Calculated properties

compound; symmetry; system; method; remark; result; experimental value
SnTiSSe3; Pm, #6; 2D sheet, 1 layer; rev-vdW-DF2; -; computed energy gap 0.00 eV; -
Te2Se; C2; (100) surface, 7.2 Å film; r2SCAN; -; electron affinity χ 4.01 eV; -
germanium monosulfide; -; 2D sheet; HSE03; -; "computed largest gap near E_F 2.220 eV; computed gap between the highest occupied and lowest unoccupied levels 2.220 eV"; -
ordered NbAs0.5P0.5 (100); Imm2, #44; 10.1 Å film; PBE; -; computed energy gap 0.00 eV; -
ThRhSi3; I4mm; (100) surface, 6.4 Å film; r2SCAN+SOC; doubtful: it includes the strain energy of another functional's geometry; surface energy γ 1.35 J/m^2; -
CeBaO2F2; R3m, #160; -; r2SCAN; -; computed energy gap 2.12 eV; -
Hf2ZrSn3N8; C2/m; -; PBEsol; -; mean atomic volume 13.2 A^3/atom; -
LaB2O4Cl; P-1; -; PBE; doubtful: it includes the strain energy of another functional's geometry; heat of formation -2.73 eV per atom; -
MoTaSe4; P-6m2, #187; I substitutional on Se (next to 3 Mo), 1 in 16; PBE+D3(BJ); -; "lattice constant a 3.364 Å; lattice parameter c 12.63 Å; avg. dopant–NN distance (3 neighbors) 2.737 Å; relative change in volume per atom 0.455 %"; -
cubic ruthenium diselenide (001); -; 5.9 Å film; HSE06@PBE; -; ionization potential 5.40 eV; -
SnTi3; Cmcm, #63; -; PET-MAD-S 1.6 (machine-learned potential); -; mean atomic volume 18.0 A^3/atom; -
Zr5CN4; C2/m; (100) surface, 9.3 Å film; r2SCAN; -; computed energy gap 0.00 eV; -
Sn8CuAu (010); C222, #21; 11.6 Å film; r2SCAN; -; average DOS within approximately ±0.2 eV of the Fermi level 0.454 states/eV per atom; -
Ga6Te3Se2S; -; 2D sheet; LDA; doubtful; ionization potential 5.40 eV; -
Hf3As2S3; P-62m, #189; -; r2SCAN; doubtful: the cell is unstable against strain in DFT; "C44 2.69 GPa; ν_H 0.389"; -
TaNb2N3; P-6m2; neutral Nb vacancy, 24-atom cell, from the pure elements; MACE-MPA-0 (machine-learned potential); -; E_form 2.51 eV; -
Cu3Au-type Cu3Pt; -; Ir substitutional on Pt, 1 in 8; SevenNet-l3i5 (machine-learned potential); -; substitution energy 1.44 eV; -
YKF2I2; R3m, #160; -; PBE+D3(BJ); -; "lattice constant a 4.194 Å; lattice parameter c 32.09 Å"; -
Al4GaAs4Sb (11-20); R3m, #160; 8.3 Å film; PBE; -; electron affinity χ 4.13 eV; -
tetragonal Fe2B; I4/mcm; -; PBEsol; -; "average DOS within approximately ±0.4 eV of the Fermi level 0.879 states/eV per atom; spin polarization ratio near the Fermi energy -5.87 %; maximum local spin moment 1.676 Bohr magnetons"; ordered moment = 1.9 μB (tetragonal CuAl2-type, for Fe)
Pt3Pd2; C2/m; -; PET-OMAD-S (machine-learned potential); -; mean atomic volume 14.8 A^3/atom; -
Cd3Hg3S2Se4; P3m1; -; HSE03; -; "computed largest gap near E_F 0.311 eV; computed gap between the highest occupied and lowest unoccupied levels 0.311 eV"; -
β-MoSi2; P6222; (0001) surface, 6.6 Å film; PET-OMAD-S (machine-learned potential); -; surface energy γ 2.02 J/m^2; -
carbon; R-3m, #166; 2D sheet, 1 layer; rev-vdW-DF2; doubtful; electron work function 4.40 eV; C (graphene, P63/mmc): work function = 4.39 eV (monolayer, threshold X-PEEM)